Simulation summary

[PBE+D4] AlN [Fm-3m], O substituting for N, 1 in 16: theoretical max. energy gap near EF = 4.250 eV, theoretical E_gap (HOMO-LUMO) = 0.000 eV; vs experimental value: undoped AlN (wurtzite, P63mc): band gap = 6.2 eV (298 K)
[DFT-r2SCAN] CsKAgGaF6 [F-43m], Ba substituting for Cs, 1 in 4: theoretical max. energy gap near EF = 2.780 eV, theoretical E_gap (HOMO-LUMO) = 0.000 eV
[DFT-HSE06] Ga6P5As [P3m1], germanium incorporated on the phosphorus sublattice (site 5 of 5), 5% Ge-doped: theoretical max. energy gap near EF = 1.552 eV, theoretical E_gap (HOMO-LUMO) = 0.000 eV
[DFT (LDA)] ordered Ge0.1Si0.9 [I-4], aluminum incorporated on the germanium sublattice, 1 of 4 replaced (remark: doubtful: the k-points may have missed a band edge, or a crossing of bands): theoretical max. energy gap near EF = 0.586 eV, theoretical E_gap (HOMO-LUMO) = 0.000 eV
[DFT-PBEsol] Zn3SeTe2 [P3m1]: theoretical max. energy gap near EF = 0.541 eV, theoretical E_gap (HOMO-LUMO) = 0.541 eV
[DFT (LDA)] Sr3Ca2O5 [C2/m], Ba substituting for Sr (site 2 of 2), 1 in 9: theoretical max. energy gap near EF = 3.033 eV, theoretical E_gap (HOMO-LUMO) = 3.033 eV
[DFT-PBEsol] HfZrTiSe6, neutral zirconium vacancy in a sheet, 36 atoms/cell: theoretical max. energy gap near EF = 0.331 eV, theoretical E_gap (HOMO-LUMO) = 0.000 eV
[DFT-PBE] Sn3SiO8 [R-3], Bi substituting for Sn, 1 in 6 (remark: doubtful: the moment doesn't fit the electron count, so bands are partly filled on this k-mesh): theoretical max. energy gap near EF = 1.144 eV, theoretical E_gap (HOMO-LUMO) = 0.000 eV
[HSE06@PBE] ordered SnS1.5Se0.5 [Ima2]: theoretical max. energy gap near EF = 1.515 eV, theoretical E_gap (HOMO-LUMO) = 1.515 eV
[DFT-HSE06] scrutinyite-type tin(IV) oxide, gallium incorporated on the tin sublattice, 1 of 8 replaced: theoretical max. energy gap near EF = 1.452 eV, theoretical E_gap (HOMO-LUMO) = 1.191 eV, net spin magnetisation per cell = 1 μB, maximum atom-resolved spin moment = 0.452 μB; vs experimental value: SnO2 (Pbcn): band gap = 3.74 eV (film, optical transmission)
[PBEsol+U] Ba4Zr2HfTiO12 [I4mm]: theoretical max. energy gap near EF = 2.771 eV, theoretical E_gap (HOMO-LUMO) = 2.771 eV
[HSE06@PBE] MgZn2O3 [P1], neutral O vacancy (site 2 of 6), 24-atom cell: theoretical max. energy gap near EF = 2.219 eV, theoretical E_gap (HOMO-LUMO) = 2.219 eV; vs experimental value: MgZn2O3 (alloy, P63mc): band gap = 3.99 eV (film, optical transmission)